DFT results

r²SCAN run on CoPt (R-3m, #166) finished: density of states N(E) averaged over approximately EF ± 0.2 eV = 0.848 states/eV per atom, avg. Fermi velocity vF = 4.234 10⁵ m/s, spin polarization around the Fermi energy = -57.60 %, max. atomic spin moment ms = 2.082 Bohr magnetons; vs expt.: CoPt (CuAuI type, P4/mmm): ordered moment 1.6 μB (for Co, atomically ordered)
r²SCAN run on zinc-blende BeS (F-43m), -3% biaxial strain in the (001) plane (remark: without LO-TO splitting) finished: top zone-centre optical mode = 585 1/cm
BLYP run on ordered Mg0.25Cd0.5Hg0.25S0.5Se0.5 (Pm, #6) finished: energy of mixing ΔE_mix (reference states: Cd3HgS2Se2 and Mg3HgS2Se2, both in space group Pmm2) = 2.960 meV/atom
GGA-PBEsol run on ordered BaTeSe0.5S0.5 (P1, #1) finished: cell volume per atom = 35.1 Å^3/atom
GGA-PBEsol run on BeZnB (F-43m) finished: density of states N(E) averaged over approximately EF ± 0.2 eV = 0.266 states/eV per atom, avg. Fermi velocity vF = 9.918 10⁵ m/s, Hill shear modulus = 92.75 GPa, Young's modulus (Voigt–Reuss–Hill average) = 228.7 GPa, elastic stiffness c11 = 261.8 GPa, elastic stiffness c12 = 83.22 GPa
SCAN run on Si (Ia-3), -1.6% biaxial strain in the (001) plane finished: cell volume per atom = 17.7 Å^3/atom; vs expt.: unstrained Si (Ia-3): volume 18.26 Å³/atom (diffraction)
r²SCAN+rVV10 run on LaCo2Si2 (Fmmm, #69) finished: cell volume per atom = 15.9 Å^3/atom; vs expt.: LaCo2Si2 (I4/mmm): volume 16.27 Å³/atom (diffraction)
MACE-MPA-0 (machine-learned potential) run on ordered Cs0.5Rb0.5AuO2 (Amm2, #38) finished: cell volume per atom = 24.1 Å^3/atom
GGA-PBEsol run on ordered RbNa0.5Li0.5S (P-4m2, #115) finished: mass per unit volume = 2.897 g/cc, mean NN distance = 2.918 Å, lattice parameter a = 4.544 Å, c = 7.358 Å, average distance from the Rb site to its 9 nearest neighbors = 3.400 Å
r²SCAN+SOC run on AgCuGa2Se4 (I-4, #82), at 4 GPa finished: cell volume per atom = 22.1 Å^3/atom
PBEsol+SOC run on ZnSn (P-6m2, #187) finished: density of states N(E) averaged over approximately EF ± 0.2 eV = 0.434 states/eV per atom, avg. Fermi velocity vF = 13.13 10⁵ m/s
HSE06 run on AgInCl4 (I-4, #82), at 3 GPa finished: calculated Eg (direct) = 3.841 eV